First-principles data

1. orthorhombic Al3As2Sb (Imm2), ε_biax = +2% in the (001) plane: PBEsol lattice parameter along the a axis 4.216 Å, lattice constant b 12.64 Å, c-axis lattice parameter 5.713 Å, mass density 3.846 g/cm3, average nearest-neighbor distance ⟨d_NN⟩ 2.506 Å, minimum first-shell coordination distance d_min of As 2.477 Å
2. tetragonal Ta2O5 (I4/mmm): LDA lattice parameter along the a axis 5.204 Å, c-axis lattice parameter 9.540 Å, mass density 5.681 g/cm3, average nearest-neighbor distance ⟨d_NN⟩ 1.894 Å, minimum nearest-neighbour distance for Ta 1.872 Å [experiment: Ta2O5 (α, orthorhombic (low)): density = 8.3 g/cm³]
3. TiSiC2 (P3m1), P3m1 order with 12% unlike pairs: rev-vdW-DF2 (remark: doubtful: it includes the strain energy of another functional's geometry) E − E(P3m1 order, 25% unlike pairs) -19.95 meV per atom
4. KLaSn2Se6 (P4/mmm), on the lattice of KLaSn2S6: PW91 (remark: doubtful) near-Fermi-level density of states (DOS, window half-width ≈ 0.2 eV) 0.219 states/eV per atom
5. Cd4S3Te (P3m1), -1.2% biaxial strain in the (0001) plane: PET-MAD-S 1.6 (machine-learned potential) energy difference ΔE with respect to the unstrained lattice 2.088 meV per atom, direction-averaged in-plane stress σ_ip (positive for tension) -1.026 GPa
6. TiPdNi2Ge4 (Pm): MACE-MPA-0 (machine-learned potential) ΔE_f -0.30 eV atom⁻¹
7. tetragonal NaScMn2O6 (I-42m): PBE (remark: not the ground state) volume 10.0 Å³/atom
8. monoclinic GeZn6O7 (C2/m): MACE-MPA-0 (machine-learned potential) ΔE_f -1.31 eV atom⁻¹
9. Fe6SiO8 (P63mc): r2SCAN largest atomic spin magnetic moment 3.580 μ_B
10. orthorhombic Eu2MgO3 (Immm), ε_biax = -1.6% in the (010) plane: PBEsol maximum distance from Eu to its first-shell neighbors 2.501 Å, ε_zz (z normal to the (010) plane) 0.938 %
11. tetragonal Sr2RuSnO6 (I4/m), ε_biax = +1% in the (100) plane: MACE-MPA-0 (machine-learned potential) (remark: not the ground state) energy difference ΔE with respect to the unstrained lattice 1.897 meV per atom, direction-averaged in-plane stress σ_ip (positive for tension) 2.272 GPa
12. rhombohedral ordered Al0.8In0.2N (R-3m): PBEsol (remark: without LO-TO splitting) highest optical phonon frequency at Γ 787 cm⁻¹
13. trigonal ordered WS1.5Se0.5 (P3m1): LDA (remark: doubtful: it includes the strain energy of another functional's geometry) ΔE_f -0.91 eV atom⁻¹
14. orthorhombic Mo3Fe3Sn2 (Amm2), -1.2% uniaxial strain parallel to [001]: PBEsol volume 15.1 Å³/atom
15. kesterite-type MgCu2SnS4, [001] axis strained by +1.5%, remaining dimensions unchanged: GLLB-SC electron band mass 0.19 m₀
16. orthorhombic NaLaZr2O6 (Pmma), ε_biax = +2.4% in the (010) plane: r2SCAN volume 13.9 Å³/atom
17. orthorhombic CoAgSi2 (Pmc2_1), under biaxial strain of -3% in the (100) plane, other dimensions fixed: r2SCAN near-Fermi-level density of states (DOS, window half-width ≈ 0.2 eV) 0.315 states/eV per atom
18. tetragonal perovskite BaTiO3, ε_biax = -1.2% in the (110) plane: rigid-ion Morse (force field) (remark: doubtful) volume 12.6 Å³/atom [experiment: unstrained BaTiO3 (P4mm): volume = 12.86 Å³/atom (diffraction)]
19. tetragonal CuInGeS4 (I-4): LDA volume 20.9 Å³/atom
20. trigonal BiSbTe3 (P3m1), pressure: 1 GPa: r²SCAN+D3(BJ) relative volume change -2.963 %
21. hexagonal Cr4AlSnC2 (P-6m2): PET-OMat-S (machine-learned potential) second-order elastic constant C44 51.43 GPa
22. Ti2SiGe3 (C2221): revPBE (remark: doubtful: it includes the strain energy of another functional's geometry) ΔE_f -0.41 eV atom⁻¹
23. hexagonal Ga2AlN3 (P6_3mc), ε_biax = -3% in the (10-10) plane: HSE06@PBE theoretical min. direct gap 4.061 eV [experiment: Ga2AlN3 (alloy, P63mc): band gap = 4.09 eV (film, photoluminescence peak)]
24. cubic AuCo4InS8 (F-43m), pressure: 4 GPa: PBE lattice parameter along the a axis 9.709 Å, mass density 5.835 g/cm3, average nearest-neighbor distance ⟨d_NN⟩ 2.273 Å